r2SCAN gives SrCaHfTiO₆ (F4̄3m) a density of 5.902 g/cm³, a mean distance to the nearest neighbour of 2.129 Å, a lattice constant a of 7.971 Å and a mean distance from the Ti site to its 6 nearest neighbours of 1.945 Å. PBE predicts that SrAg₄BaO₄ (C2) has a density of 6.123 g/cm³, a mean distance to the nearest neighbour of 2.165 Å, a lattice constant a of 8.766 Å, a lattice constant b of 8.763 Å, a lattice constant c of 6.706 Å and a β of the conventional cell of 130.7 °. PBEsol predicts that InWAs₃ (R3̄c) has a density of 8.175 g/cm³, a mean distance to the nearest neighbour of 2.535 Å, a lattice constant a of 6.929 Å, a lattice constant c of 15.34 Å and a mean distance from the In site to its 11 nearest neighbours of 3.252 Å. LDA predicts that FeB-type HfSi has a density of 10.47 g/cm³, a mean distance to the nearest neighbour of 2.552 Å, a lattice constant a of 6.785 Å, a lattice constant b of 3.733 Å, a lattice constant c of 5.171 Å and a mean distance from the Hf site to its 7 nearest neighbours of 2.716 Å. In the lab, it shows a density of 10.27 g/cm³ (FeB type) and a = 6.889, b = 3.772, c = 5.223 Å (diffraction, on the paper's own axes). PBE gives CrMnO₃ (R3) a density of 5.205 g/cm³, a mean distance to the nearest neighbour of 1.954 Å, a lattice constant a of 5.026 Å, a lattice constant c of 13.56 Å and a mean distance from the Mn site to its 6 nearest neighbours of 2.027 Å. PBEsol predicts that ScAgOSe (I4₁md) has a density of 6.057 g/cm³, a mean distance to the nearest neighbour of 2.219 Å, a lattice constant a of 5.141 Å, a lattice constant c of 10.28 Å and a mean distance from the Sc site to its first shell of neighbours of 1.904 Å. PBE+D3(BJ) predicts that MoSSe (P3̄m1) has a density of 6.201 g/cm³, a mean distance to the nearest neighbour of 2.444 Å, a lattice constant a of 3.212 Å, a lattice constant c of 12.41 Å and a mean distance from the Mo site to its 6 nearest neighbours of 2.464 Å. PBE gives TlGaTe₂ (R3̄m) a density of 7.316 g/cm³, a mean distance to the nearest neighbour of 3.013 Å, a lattice constant a of 4.204 Å, a lattice constant c of 23.55 Å and a mean distance from the Tl site to its 6 nearest neighbours of 3.382 Å. PBE predicts that MoAs (P63/mmc) has a density of 8.681 g/cm³, a mean distance to the nearest neighbour of 2.564 Å, a lattice constant a of 3.343 Å, a lattice constant c of 6.752 Å and a mean distance from the As site to its 6 nearest neighbours of 2.564 Å. PBE predicts that Ti₄GeC₃ (P4̄3m) has a density of 4.039 g/cm³, a mean distance to the nearest neighbour of 2.123 Å, a lattice constant a of 4.978 Å and a mean distance from the Ti site to its 4 nearest neighbours of 2.170 Å. PBEsol predicts that CuPt-ordered Ga2PAs (R3m) has a density of 4.771 g/cm³ and a mean distance to the nearest neighbour of 2.380 Å. PBEsol predicts that half-Heusler PtMnSb has a density of 10.67 g/cm³, a mean distance to the nearest neighbour of 2.659 Å, a lattice constant a of 6.140 Å and a mean distance from the Pt site to its 8 nearest neighbours of 2.659 Å. Experimentally, it has a density of 10.38 g/cm³ (C1b, slowly cooled from 850 C, ordered) and a = 6.221 Å (295 K, powder X-ray diffraction).